With PBE, we obtain for rhombohedral Al3As3B2P2 [R3m] a volume of 18.7 Å³/atom.
With revTPSS, we obtain for monoclinic AlGa3In2N6 [Cm] a hole mass (harmonic mean over directions) of 0.313 m_e.
With PBE, we obtain for orthorhombic HfO6Si2 [C222] (under an applied pressure of 2 GPa) a calculated smallest direct gap of 5.273 eV.
Calculations on orthorhombic NiSi4Ti [F222] (under an applied pressure of 20 GPa) with PBEsol yield a density of states within about 0.2 eV of the Fermi level of 0.537 states/eV per atom.
When NaOH (P21/m) is measured, the volume is 10.98 Å³/atom (diffraction). Calculations on α-NaOH [Cmcm] with CHGNet 0.3.0 (machine-learned potential) yield a volume of 11.3 Å³/atom.
With CHGNet 0.3.0 (machine-learned potential), we obtain for pyrite-type SnO2 [Pa-3] (+1% biaxial strain in the (111) plane) an energy relative to the unstrained cell of 1.904 meV/atom and a mean in-plane stress, positive in tension of 2.571 GPa.
Calculations on hexagonal ordered MoAs0.5P0.5 [P-6m2] with MACE-MPA-0 (machine-learned potential) yield an elastic constant C44 of 142.3 GPa, a Poisson's ratio (Hill average) of 0.253, a longitudinal speed of sound in a polycrystal of 6.828 km/s, a transverse speed of sound in a polycrystal of 3.929 km/s and an elastic Debye temperature of 527.6 K.
With PBE, we obtain for monoclinic CHf6N5 [C2/m] a density of states within about 0.4 eV of the Fermi level of 0.267 states/eV per atom.